## Ba2HfTaO6 in Fm-3m, (110) surface
r2SCAN results
work function φ: 3.5 eV

## K2BaO in P4/nmm
r2SCAN results
bulk modulus: 8 GPa

## Be5CO5 in Imm2
r2SCAN results
mass per unit volume: 3.04 g/cm³
signed distance to the hull of all other phases (positive above): 240 meV per atom
cohesive energy per atom: 6.18 eV atom⁻¹

## Si2Te in Cmcm
r²SCAN+D4 results
net magnetic moment μ: 0.0 μ_B/atom

## Tl4RaSe7 in Pc
an independent-particle absorption spectrum (r²SCAN+rVV10, shifted to HSE06's gap) results
theoretical absorption onset offset E_onset − Eg: 0.07 eV

## Na4WO5 in P-1
r2SCAN results
bulk modulus: 72 GPa

## Fe6Ga2B in P-62m
r2SCAN results
net magnetic moment μ: 1.7 μ_B/atom

## PbZrO3 in P4/nmm, (001) facet
r2SCAN results
E_surf: 0.1 J m-2

## Cu3Co2AlO6 in C2/m
r²SCAN+U results
ΔEf: -1.5 eV atom⁻¹

## P2-NaCoO2 in P63/mmc
r²SCAN+U results
bulk modulus: 158 GPa

## Ni5Be4Si4 in P-43m
r2SCAN results
Allen-Dynes logarithmic average frequency ωln calculated with the r2SCAN functional: 21.2 meV
intrinsic London penetration depth calculated with r²SCAN: 41 nm
coherence length ξ of the defect-free superconductor calculated with the r2SCAN functional: 81 nm
r2SCAN superconducting gap anisotropy on the Fermi surface: 61 %
λ⟨ω²⟩ (r2SCAN): 572 meV²
clean-limit depairing current density: 75 MA/cm²

## GeSe in P213
r²SCAN+rVV10 results
mean atomic volume: 24 Å³ per atom
expt.: GeSe (Pnma): volume = 22.57 Å³/atom (diffraction)

## Ni3GeO5 in C2/m
r²SCAN+U results
largest local moment: 1.69 Bohr magnetons
magnetisation μ0M: 0.00 T
magnetic energy difference ΔE = E_other − EFM (lowest-energy other order): -64.1 meV per magnetic atom

## orthorhombic BiSbSe3 in Pnma
r²SCAN+rVV10 results
mean atomic volume: 28 Å³ per atom

## Nb5TcNi2B6 in Cm, (20-3) facet, spin-unpolarized
r2SCAN results
E_surf: 3.2 J m-2

## Ti5Pt3 in P63/mcm, (10-11) facet
r2SCAN results
E_surf: 2.1 J m-2

## 2H-WS2
rev-vdW-DF2 results
ΔEf: -0.9 eV atom⁻¹
expt.: formation enthalpy = -259.4 kJ/mol (hexagonal, 298 K)

## Bi2P3N7 in P-421m
r2SCAN results
ΔEf: -0.2 eV atom⁻¹

## Zn9Ga4Te11 in Pm, (310) facet
r2SCAN results
E_surf: 0.3 J m-2

## HgIn2S4 thiospinel, temperature: 300
r²SCAN+rVV10 results
largest principal value of the r2SCAN BTE lattice thermal conductivity tensor at 300 K: 1.76 W/(m·K)
isotopically pure average lattice thermal conductivity at 300 K (r2SCAN, BTE): 1.77 W/(m·K)
τ_4ph⁻¹/τ_tot⁻¹ for heat-carrying modes (r2SCAN-BTE, T = 300 K): 12.0 %
mean free path above which phonons carry half of the heat at 300 K (Boltzmann transport, r²SCAN): 12.1 nm
r2SCAN-BTE κl ∥ a at 300 K: 1.76 W/(m·K)
b-axis κl at T = 300 K obtained by solving the BTE with the r²SCAN functional: 1.76 W/(m·K)

## GeSiBr in P-3m1
HSE06 results
theoretical VBM–CBM gap: 1.6 eV

## Cs2AgF4 in Cmce
HSE06 results
theoretical VBM–CBM gap: 2.4 eV
expt.: Cs2AgF4 (phase not stated): optical gap = 2.2 eV (charge-transfer absorption, optical absorption)

## Li5Sc4NbRh4CdSn5 in I-4
r²SCANh results
theoretical energy gap including spin-orbit interaction: 1.32 eV
mass per unit volume: 7.02 g/cm³
signed distance to the hull of all other phases (positive above): -15 meV per atom

## NiO2 in C2/m
r2SCAN results
ΔEf: -0.8 eV atom⁻¹

## PrScO3 in Pnma, (121) surface
r2SCAN results
E_surf: 1.3 J m-2

## Ta3V5O20 in P1
r²SCAN+U results
static dielectric constant κ: 48

## BaGa3AlThN6 in P1, (100) facet
r2SCAN results
E_surf: 1.1 J m-2

## NaCaSnBrCl4 in Cm
r²SCAN+rVV10 results
mass per unit volume: 2.83 g/cm³
signed distance to the hull of all other phases (positive above): 91 meV per atom
cohesive energy per atom: 3.58 eV atom⁻¹

## pyrite-type CdSe2
r²SCAN+rVV10 results
ΔEf: -0.5 eV atom⁻¹

## Sc3ZrN4 in Cmmm
r2SCAN results
ΔEf: -2.1 eV atom⁻¹

## MgSc2Hf2TiN6 in C2/m
r2SCAN results
555 nm reflectivity contrast between light polarizations: 7 points

## Ge2SbO6 in P42/mnm
r²SCAN+rVV10 results
optical transmission window width above the lowest-energy plasmon: 0.24 eV
spectral bandwidth of optical hyperbolicity: 0.24 eV
C*: 22
lightness L*: 41
CIELAB a*: 6
b*: 21